Simulation summary

According to GGA-PBEsol, monoclinic WTaCSi [C2/m, No. 12] has a volume of 12.9 Å³/atom.
According to GGA-PBEsol, cubic InMn₃C [Pm-3m, No. 221] (ferromagnetic order) has a volume of 11.5 Å³/atom.
According to GGA-PBE, hexagonal ReCr₃Zr₉C [P6₃/mmc, No. 194] has a volume of 18.3 Å³/atom.
According to GGA-PBEsol, MgZnS2 [P-4m2] has a volume of 20.8 Å³/atom.
According to GGA-PBE, tetragonal AuHf₂ [I4/mmm, No. 139] (ε_biax = -1.5% in the (001) plane) has a volume of 20.3 Å³/atom. When unstrained AuHf2 (I4/mmm) is measured, the volume is 20.19 Å³/atom (diffraction).
At the GGA-PBE level, tetragonal Pb₂FeMoLa₂ [P-4m2, No. 115] shows a volume of 26.6 Å³/atom.
At the optB88-vdW level, rhombohedral C (carbon) [R-3m, No. 166] (R-3m configuration 2 prior to optimization) shows a volume of 8.9 Å³/atom. Measurements on C (Fd-3m) find a volume of 5.67 Å³/atom (diffraction).
At the SevenNet-0 (machine-learned potential) level, tetragonal VBa₃O₅ [I4/mcm, No. 140] shows a volume of 18.3 Å³/atom.
According to DFT-LDA, rhombohedral GeSc₂S₂Te₂ [R3m, No. 160] has a volume of 24.5 Å³/atom.
According to PET-MAD-S 1.6 (machine-learned potential), Sn2GeSiO8 [P2/m] (+0.75% biaxial strain in the (001) plane) has a volume of 10.3 Å³/atom.
According to GGA-PBEsol, orthorhombic CdPt₃O₆ [Cmmm, No. 65] has a volume of 11.7 Å³/atom.
At the SevenNet-0 (machine-learned potential) level, monoclinic Al₃GaN₄ [Cm, No. 8] (Cm site ordering, fraction of unlike pairs = 42%) shows a volume of 10.9 Å³/atom.
At the GGA-PBEsol level, tetragonal Zn₄SeTe₃ [P-4m2, No. 115] shows a volume of 26.5 Å³/atom.
At the PET-OMat-S (machine-learned potential) level, hexagonal CuSr₂S₃ [P-6, No. 174] shows a volume of 31.2 Å³/atom.
According to GGA-PBE, orthorhombic NbTaN₂ [Ama2, No. 40] (ε_biax = +1.6% in the (100) plane) has a volume of 11.2 Å³/atom.
According to r2SCAN+rVV10, orthorhombic SnHf₂GeO₈ [Immm, No. 71] (ε_biax = -1.6% in the (001) plane) has a volume of 11.2 Å³/atom.